compound & symmetry & case & experimental value & theory & remark & result \\
\hline
Sn5C4O & R-3m, #166 & - & - & PBEsol & without LO-TO splitting & top optical phonon 432 cm-1 \\
ICl3 & P-1, #2 & at 1.5 GPa & - & Hartree-Fock & - & theoretical smallest direct gap 9.639 eV \\
SbTeSe3 & P2_1/m, #11 & - & - & PBEsol & - & volume 29.0 Å³/atom \\
C2N2O & Pbca & - & - & LDA & - & hole mass (harmonic mean over directions) 2.442 m_e \\
CsCaI3 & Cmcm, #63 & - & - & PBEsol & - & energy of formation -1.80 eV/atom \\
Pb3ZrTi2O9 & Pm, #6 & - & - & r²SCAN & doubtful & mean electron mass 1.08 m_e \\
V7Ir & Im-3m & - & - & PET-OMAD-S (machine-learned potential) & - & energy of formation -0.27 eV/atom \\
Ag2GeSTe2 & Cmc2_1, #36 & -1.6% uniaxial strain along [100] & - & PET-OMAD-S+D3(BJ) (machine-learned potential) & - & energy relative to the unstrained cell 0.160 meV/atom; uniaxial stress, positive in tension -0.065 GPa \\
Fe3CoSi4 & R3 & - & - & r²SCAN & doubtful & energy of formation -0.35 eV/atom \\
C8H4Cl2N2 & C2/c, #15 & at 8 GPa & C8H4Cl2N2 (C2/c): a = 3.828, b = 18.905, c = 10.887 Å (120 K, X-ray diffraction, on the paper's own axes) & r²SCAN+D3(BJ) & - & lattice constant a 3.352 Å; lattice constant b 17.90 Å; lattice constant c 9.783 Å; density 2.253 g/cm³; mean distance to the nearest neighbour 1.244 Å; shortest distance from C to its first shell of neighbours 1.075 Å \\
BaSrSTe & R3m, #160 & - & - & r²SCAN & - & volume 35.2 Å³/atom \\
B4Al3Sb4As3 & Imm2, #44 & - & - & PBEsol & - & density of states within about 0.4 eV of the Fermi level 0.128 states/eV per atom \\
Ni2SiO4 & Fd-3m & -0.5% uniaxial strain along [111] & - & PBEsol+DMFT & - & largest lasting moment of a d shell in the paramagnet 1.878 μB; largest instantaneous moment of a d shell 1.910 μB \\
TiZr6Bi & P-3 & - & - & r²SCAN+D3(BJ)-ATM & - & density of states within about 0.4 eV of the Fermi level 1.278 states/eV per atom; energy relative to the Pm-3 order -0.634 meV/atom \\
CsAuSe2 & P4/mbm & - & - & HSE06 & - & mean electron mass 0.53 m_e \\
CdNb2O6 & C2/m, #12 & -3.6% biaxial strain in the (001) plane, other dimensions held & - & LDA & - & energy relative to the unstrained cell 35.40 meV/atom; mean in-plane stress, positive in tension -13.06 GPa \\